Calculated properties

Within PBEsol+D3(BJ), the (110) orthorhombic dilithium metasilicate surface (No. 36) (14.0 Å film) is found to have a calculated band gap of 4.4 eV.

the (010) monoclinic manganese gallium oxide surface (No. 12) (7.5 Å film) was studied in r²SCAN+rVV10 (remark: not the ground state), where its electron affinity χ equals 3.7 eV.

monoclinic Mg-Y-Ga compound Mg2YGa4 (No. 15) was studied in PBEsol, where its mean atomic volume equals 19 Å3/atom.

triclinic CuNbO3 (copper niobium oxide) (No. 2) was studied in evGW@r²SCAN, where its calculated maximum gap around the Fermi energy equals 2.386 eV and its calculated energy gap between occupied and unoccupied states equals 2.386 eV. Experiment gives CuNbO3 (C2/m) a band gap of 1.89 eV (powder, diffuse reflectance).

tetragonal Sc2SnO2 (scandium tin oxide) (No. 139) was studied in MACE-MPA-0 (machine-learned potential), where its lowest q = 0 optical phonon frequency ν_opt (minus sign if imaginary) equals 57.94 cm-1.

Within HSE06, Zn incorporated on the Ge sublattice in cubic Sc4Ir7Ge6 (scandium iridium germanide) (No. 229) (1 in 12) is found to have an average DOS within approximately ±0.4 eV of the Fermi level of 0.324 states/eV per atom.

Within r²SCAN+SOC, a neutral Mo-on-Ti antisite (site 2 of 2) in tetragonal Ti-Mo-Al compound Ti2MoAl5 (No. 123) (32-atom cell, from the pure elements) is found to have a formation energy E_f of 0.4 eV.

Within HSEsol, Al3PAs2 (P63mc) is found to have a calculated smallest direct gap of 2.562 eV.

A neutral vacant Ge site (next to 1 Pd and 3 Pt) in rhombohedral PtPdGe4 (platinum palladium germanide) (No. 166) (24-atom cell) was studied in r2SCAN, where its mean radial displacement of the defect's first coordination shell (positive outward) equals 0.055 Å and its displacement d_max of the most displaced host atom equals 0.121 Å.

A (100) slab of tetragonal CaInN (calcium indium nitride) (No. 129) (10.9 Å film) was studied in PET-OMat-S (machine-learned potential), where its surface energy per unit area equals 0.7 J/m².

Within SevenNet-0 (machine-learned potential), triclinic CrMnBa2P4O14 (No. 1) is found to have a transverse sound velocity vt of the polycrystalline aggregate of 2.259 km s⁻¹ and a ΘD (elastic) of 312.9 K.

monoclinic Hg3ZnS4 (mercury zinc sulfide) (No. 8) was studied in HSE06, where its unit cell dimension a equals 13.60 Å, its b equals 4.086 Å, its lattice constant c equals 7.105 Å, its mass density equals 6.787 g/cm3, its mean NN distance equals 2.457 Å and its lattice parameter β (conventional cell) equals 99.77 deg.

Te substituting for Bi in IrBiSe (P213) (1 in 8) was studied in vdW-DF-cx, where its calculated maximum gap around the Fermi energy equals 0.492 eV and its calculated energy gap between occupied and unoccupied states equals 0.000 eV.

Within SOGGA, the (100) tetragonal V-Rh-Ga compound VRh2Ga surface (No. 139) (7.8 Å film) (remark: doubtful: it includes the strain energy of another functional's geometry) is found to have a surface energy per unit area of 2.6 J/m².

Within BLYP, the (010) surface of ZrVS4 (Pc) (6.0 Å film) is found to have a highest spin moment of any atom of 1.059 μB.

Within r²SCAN+rVV10, Mo incorporated on the Ge sublattice in post-perovskite magnesium metagermanate (1 in 6) is found to have a net spin magnetization integrated over the cell of 2 μB.

Within PBEsol, a (100) slab of tetragonal Ca2ZnN2 (calcium zinc nitride) (No. 139) (7.1 Å film) is found to have a surface energy per unit area of 1.3 J/m².

Within PBEsol, monoclinic Be4SiC3N8 (No. 5) is found to have a hole eff. mass (directional harmonic avg.) of 0.702 m_0 and an excess enthalpy over a mechanical mixture of I-42d BeCN2 and I-42d BeSiN2 of 71.24 meV per atom.

Within SevenNet-l3i5 (machine-learned potential), rhombohedral Cr-Ru compound Cr8Ru5 (No. 166) is found to have a B0 of 227 GPa.

A neutral Ga-on-Al antisite (site 2 of 3) in monoclinic Al4Ga3BN8 (No. 8) (32-atom cell, from the pure elements) was studied in r2SCAN, where its formation energy E_f equals 2.0 eV.

Within PBEsol, triclinic Ta-Nb-W compound TaNbW4 (No. 2) is found to have a mean atomic volume of 16 Å3/atom.

the (100) tetragonal TaSmNaKO5 surface (No. 129) (5.7 Å film) was studied in r2SCAN, where its highest spin moment of any atom equals 4.903 μB.

monoclinic Pd8AgTe2 (palladium silver telluride) (No. 12) was studied in PET-MAD-S 1.6 (machine-learned potential), where its Hill shear modulus equals 25.91 GPa, its isotropic Young's modulus in the Voigt–Reuss–Hill (VRH) scheme equals 71.60 GPa, its isotropic Poisson ratio (VRH) equals 0.381, its longitudinal sound speed in the polycrystalline material equals 3.536 km s⁻¹, its transverse sound velocity vt of the polycrystalline aggregate equals 1.548 km s⁻¹ and its ΘD (elastic) equals 202.6 K.

Within PBEsol, a (110) slab of tetragonal NiBiO4 (nickel bismuth oxide) (No. 109) (9.5 Å film) is found to have an average DOS within approximately ±0.2 eV of the Fermi level of 0.270 states/eV per atom, a spin polarisation near the Fermi level of -34.32 % and a highest spin moment of any atom of 0.642 μB.